Simulation summary

3R-GaSe, +2% strain along the [1-100] axis, no transverse cell relaxation by SOGGA → computed VBM–CBM gap 0.73 eV; vs experiment: unstrained GaSe (R3m): band gap = 2.1 eV (Photoluminescence)
NiMnCr4Se8 [F-43m, no. 216] by r2SCAN (remark: doubtful) → formation energy per atom -0.79 eV/atom
BaMgC4 [Cmmm, no. 65] by PET-MAD-S 1.6 (machine-learned potential) → lowest zone-center optical phonon frequency (negative if imaginary) -242.2 cm-1
Cd4SSeTe2 [P3m1, no. 156] by r2SCAN (remark: without LO-TO splitting) → highest-frequency Γ mode without LO–TO splitting 268 cm-1
Sn2ZrS4Se2 [P3m1, no. 156] by HSE06+D3(BJ) → computed minimum direct energy gap 1.984 eV
Sr4Sc4InGa3 [I4mm, no. 107] by r2SCAN → density ρ 3.988 g/cm^3, average nearest-neighbor distance ⟨dNN⟩ 2.983 Å, unit cell dimension a 6.957 Å, c 14.70 Å, average distance from In to its 4 nearest neighbors 2.944 Å, average distance from Ga to its 4 nearest neighbors 2.818 Å
NbV2SiC4 [P3m1] by HSE06 → lowest zone-center optical phonon frequency (negative if imaginary) 92.05 cm-1
BaSrLuBiO6 [F-43m, no. 216] by r2SCAN (remark: doubtful) → reciprocal of the direction-averaged inverse hole effective mass 0.910 mₑ